Task: estimate the PW91 result for In on the Cd site (In_Cd) in sphalerite-type cadmium telluride (substitution level 1/16) (remark: doubtful: it includes the strain energy of another functional's geometry).
Answer: substitution energy 0.9 eV

Task: estimate the r2SCAN result for an atomically thin sheet of Y3I2Cl.
Answer: calculated VBM–CBM gap 0.0 eV

Q: What does r2SCAN give for the (11-20) facet of magnesium mercury zinc telluride (MgHgZnTe3) (P3m1) (4.5 Å thick film)?
A: The valence band maximum below the vacuum level is 5.7 eV.

Q: What does PBE give for an atomically thin sheet of nickel niobium sulfide (NiNb2S5) (Cmcm) (thickness 1 layer)?
A: The calculated VBM–CBM gap is 0.0 eV.

Q: What does TPSS give for the (110) surface of ZnO (F-43m) (9.8 Å film)?
A: The valence band maximum below the vacuum level is 5.9 eV.
In the lab, ZnO (P63mc) shows an ionisation energy of 7.3 eV (n-type, photoelectric emission).

Task: estimate the r2SCAN result for Hf3Ti2Ga3 intermetallic (P6_3/mcm) (remark: doubtful: the average over energy may be far from the value at the Fermi level itself, and can even change the other way).
Answer: density of states N(E) averaged over approximately EF ± 0.4 eV 0.787 states/eV per atom

Task: estimate the PBEsol result for the (100) surface of PbCaH4 (Pmn21) (5.4 Å film).
Answer: slab thickness d between the centres of the outermost atoms 4.345 Å and minimum interatomic distance 1.983 Å

Task: estimate the HSE06+D3(BJ) result for Cd2SeTe (P3m1).
Answer: calculated VBM–CBM gap 1.2 eV

Q: What does LAK give for VSn2MoO8 (Imm2)?
A: The density of states N(E) averaged over approximately EF ± 0.4 eV is 0.170 states/eV per atom, the spin polarization P close to the Fermi level is 99.99 % and the largest local magnetic moment (spin contribution) is 1.541 Bohr magnetons.

Task: estimate the PBEsol result for a sheet of Y8Cl7F (remark: doubtful).
Answer: density of states N(E) averaged over approximately EF ± 0.4 eV 1.082 states/eV per atom

Q: What does PBEsol give for barium strontium titanium oxide (BaSr2Ti3O9) (P-3m1)?
A: The calculated widest band gap in the vicinity of the Fermi level is 1.830 eV and the calculated E_LUMO − E_HOMO is 1.830 eV.

Task: estimate the r2SCAN+SOC result for the (010) facet of titanium tantalum silicide (TiTaSi4) (Amm2) (7.1 Å thick film).
Answer: WF 4.7 eV

Task: estimate the PBE+D3(BJ) result for As on the S site (As_S) (next to 3 Nb) in ordered Ta0.5Nb0.5SSe (P3m1) (x_As = 12.5%).
Answer: density of states N(E) averaged over approximately EF ± 0.4 eV 0.644 states/eV per atom

Q: What does HSE06@PBE give for an atomically thin sheet of antimony selenide (Pnma) (4-layer slab)?
A: The calculated direct band gap is 1.286 eV.
Experiment gives bulk Sb2Se3 (orthorhombic, Pnma) a smallest direct gap of 1.17 eV (298 K).

Task: estimate the PBEsol result for the (010) surface of In2GaP3 (Imm2) (18.2 Å film).
Answer: CBM depth below vacuum 4.1 eV

Task: estimate the HSE06@PBE result for bulk Janus 3R-MoSSe.
Answer: calculated VBM–CBM gap 1.1 eV
Experiment gives MoSSe (P3m1) an optical gap of 1.78 eV (film, 1 layer, 0 K, photoluminescence of the neutral exciton).

Q: What does PBEsol give for As at a substitutional site (As_Ge) in germanium-IV (substitution level 1/32)?
A: The density of states N(E) averaged over approximately EF ± 0.4 eV is 0.279 states/eV per atom.

Q: What does PBEsol give for ordered Ta0.5Nb0.5C (110) (P4/mmm) (6.7 Å thick film)?
A: The density of states N(E) averaged over approximately EF ± 0.2 eV is 0.393 states/eV per atom.

Task: estimate the optB88-vdW result for ThCr2Si2-type BaRh2As2 (I4/mmm).
Answer: density of states N(E) averaged over approximately EF ± 0.4 eV 0.611 states/eV per atom

Q: What does WC give for Bi on the Re site (Bi_Re) in barium rhenium oxide (BaReO3) (Pm-3m) (x_Bi = 25%) (remark: doubtful)?
A: The density of states N(E) averaged over approximately EF ± 0.4 eV is 0.464 states/eV per atom.

Q: What does PBEsol give for a (11-20) film of ScYN2 (about 8 Å thick, with Ga for the outermost Sc)?
A: The valence band maximum below the vacuum level is 3.5 eV.

Q: What does RPBE give for the (0001) facet of Mn3Sn intermetallic (P6_3/mmc) (6.4 Å thick film) (remark: doubtful: it includes the strain energy of another functional's geometry)?
A: The γ_surf is 1.4 J/m2.

Task: estimate the PBE result for the (100) surface of HfTiC (Cmmm) (7.1 Å film).
Answer: mean distance to the closest neighbouring atom 2.155 Å, slab thickness d between the centres of the outermost atoms 6.137 Å and minimum interatomic distance 2.047 Å

Task: estimate the PBE+D3(BJ) result for molybdenum rhenium sulfide (MoReS4) (C2/m).
Answer: a 24.68 Å, b-axis lattice constant 3.115 Å, c lattice constant 5.444 Å, mass density 6.675 g/cm^3, mean distance to the closest neighbouring atom 2.387 Å and conventional-cell β 102.6 °

Q: What does HSEsol give for the (100) surface of Ag2HgSiTe4 (I-42m) (6.3 Å film)?
A: The calculated direct band gap is 1.720 eV.

Q: What does r2SCAN+D3(BJ) give for ReMoP2I2 (Pmc2_1)?
A: The atomic volume is 22 Å3/atom.

Q: What does PET-OMAD-S (machine-learned potential) give for ordered Al0.5Ga0.5N (Pca2_1)?
A: The atomic volume is 11 Å3/atom.

Q: What does HSE06@PBE give for a sheet of SnGeS2 (Pmc21) (5 layers)?
A: The calculated direct band gap is 1.109 eV.

Q: What does r2SCAN give for a neutral In vacancy defect (v_In) (site 3 of 3) in ordered In1.5Al0.5O3 (R3) (supercell size: 40 atoms)?
A: The total spin magnetic moment of the cell is 3 Bohr magnetons and the largest local magnetic moment (spin contribution) is 0.465 Bohr magnetons.

Task: estimate the PBE result for an atomically thin sheet of chromium sulfide bromide (Pmmn) (thickness 1 layer).
Answer: magnetization M 1.0 μB/atom

Q: What does PBE0@PBE give for an atomically thin sheet of tin monoxide (Pmn2_1) (2-layer slab)?
A: The calculated direct band gap is 3.836 eV.
When bulk SnO (P4/nmm) is measured, the smallest direct gap is 2.27 eV.

Task: estimate the LDA result for AuCrV2O7 (C2).
Answer: largest local magnetic moment (spin contribution) 2.434 Bohr magnetons